Simulation summary

Within revTPSS, TaPt$_3$ (P2$_1$/m) is found to have a ΔH$_f$ of -0.73 eV per atom.
Within LAK, BiSeI (Pnma) is found to have a ΔH$_f$ of -0.41 eV per atom. In the lab, BiSeI (Pnma) shows a formation enthalpy of -103 kJ/mol (at 298 K, by electromotive force measurements).
MoSi2-type Hf$_2$Cu was studied in MACE-MPA-0 (a learned potential that was trained on PBE), at its own relaxed structure and not DFT's, where its ΔH$_f$ equals -0.16 eV per atom.
orthorhombic NdFeO$_3$ was studied in r²SCAN+U, where its ΔH$_f$ equals -2.81 eV per atom. Experimentally, it has a formation enthalpy of -1362 kJ/mol (298.15 K).
Ta$_5$Ge$_3$ (I4/mcm) was studied in HSE06 hybrid DFT, where its ΔH$_f$ equals -0.48 eV per atom.
Within rVV10, chlorargyrite (AgCl) is found to have a ΔH$_f$ of -0.60 eV per atom. In the lab, it shows a formation enthalpy of -127.1 kJ/mol (298 K).
BaHgSe2 (Pmc21) was studied in BLYP, where its ΔH$_f$ equals -1.14 eV per atom.
Within r²SCAN+rVV10, corrected for spin-orbit coupling, CsYHgSe$_3$ (Cmcm) is found to have a ΔH$_f$ of -1.47 eV per atom.
Within GGA-PBEsol, Bi$_2$Hg$_3$S$_2$Cl$_8$ (C2/m) is found to have a ΔH$_f$ of -0.77 eV per atom.
Within r2SCAN meta-GGA, TiRh$_3$ (Pm$\bar{3}$m) is found to have a ΔH$_f$ of -0.67 eV per atom.
Within revPBE+D3, rock-salt NaBr (Fm-3m) is found to have a ΔH$_f$ of -1.67 eV per atom. In the lab, it shows a formation enthalpy of -361 kJ/mol, or -1.87 eV/atom (cubic, 298 K).
gamma′-Ni$_3$Al was studied in HSE06+D3, where its ΔH$_f$ equals -0.51 eV per atom. When it is measured, the formation enthalpy is -153 kJ/mol (298 K, Knudsen effusion mass spectrometry).
Ho-211 (BaHo$_2$CuO$_5$) was studied in BLYP, where its ΔH$_f$ equals -2.81 eV per atom.
Within vdW-DF2, SrB$_6$ (Pm$\bar{3}$m) is found to have a ΔH$_f$ of -0.52 eV per atom. In experiments on it, the formation enthalpy is -50.4 kcal/mol (298 K).
Within HSE06, corrected for spin-orbit coupling, La4FeSb2Se10 (Pbcm) is found to have a ΔH$_f$ of -1.50 eV per atom.
CsGeI3 (R3m) was studied in BLYP (remark: it relaxed far from the starting structure), where its ΔH$_f$ equals -0.89 eV per atom.